1. Li5 Zn4 (P-3m1): DFT-r2SCAN mass density 3.76 g/cm³, decomposition energy ΔE_d (compound minus competing phases) 6 meV atom⁻¹, cohesive energy (E_coh) 1.71 eV atom⁻¹, Fermi-level density of states 0.30 per eV per atom
2. CuPt-ordered In0.5Ga0.5P (R3m): an independent-particle absorption spectrum (r2SCAN, shifted to HSE06's gap) photon energy at which the absorption coefficient reaches 1 μm⁻¹ 1.65 eV, high-frequency dielectric constant ε_∞ in the independent-particle approximation 9.09, polarization-dependent absorption edge shift 0.18 eV, calculated optical absorption edge minus bandgap 0.17 eV
3. H4 Li2 Pt1 (I4/mmm): r2SCAN+rVV10 decomposition energy ΔE_d (compound minus competing phases) -4 meV atom⁻¹
4. cubic rhenium(VI) oxide: DFT-r2SCAN ρ_ph(300 K) along the best-conducting direction (r2SCAN) 5.96 μΩ cm, ρ_max/ρ_min over crystal directions in r2SCAN 1, electrical resistivity due to phonon scattering at 77 K, calculated with Ziman's formula and the r2SCAN functional 0.34 μΩ cm, temperature coefficient of the phonon-limited resistivity at room temperature in r2SCAN 0.56 % per K, electron mean free time in the Drude model at room temperature 23.8 fs, Drude plasma frequency calculated with r2SCAN 5.88 eV; vs experiment: plasma energy = 5.5 eV (by Drude analysis of optical data, on a bulk sample)
5. Hf1 Ru1 Te1 (F-43m): DFT-r2SCAN V/N 20.5 Å^3/atom
6. Li4 Si3 Zn5 (P3m1): r2SCAN+rVV10 enthalpy of formation -0.16 eV atom⁻¹
7. monoclinic rubidium dihydrogen orthophosphate (P2_1/m): r2SCAN+rVV10 enthalpy of formation -1.98 eV atom⁻¹; vs experiment: RbH2PO4 (I-42d): formation enthalpy = -1569.7 kJ/mol (298 K)
8. Bi1 Cl2 Sb1 (C2/m): DFT-HSE06 calculated smallest direct gap 1.03 eV
9. Cl6 Co1 Cs2 Rb1 (Fm-3m): r2SCAN+rVV10 enthalpy of formation -1.80 eV atom⁻¹
10. Cu3 Na1 Te2 (C2/m): DFT-r2SCAN enthalpy of formation -0.32 eV atom⁻¹
11. Au3 La1 (P6_3/mmc): r2SCAN+rVV10 enthalpy of formation -0.71 eV atom⁻¹
12. rubidium germanium tribromide (Pmc2_1): r2SCAN+rVV10 calculated VBM–CBM gap 1.09 eV; vs experiment: RbGeBr3 (perovskite): band gap = 2.74 eV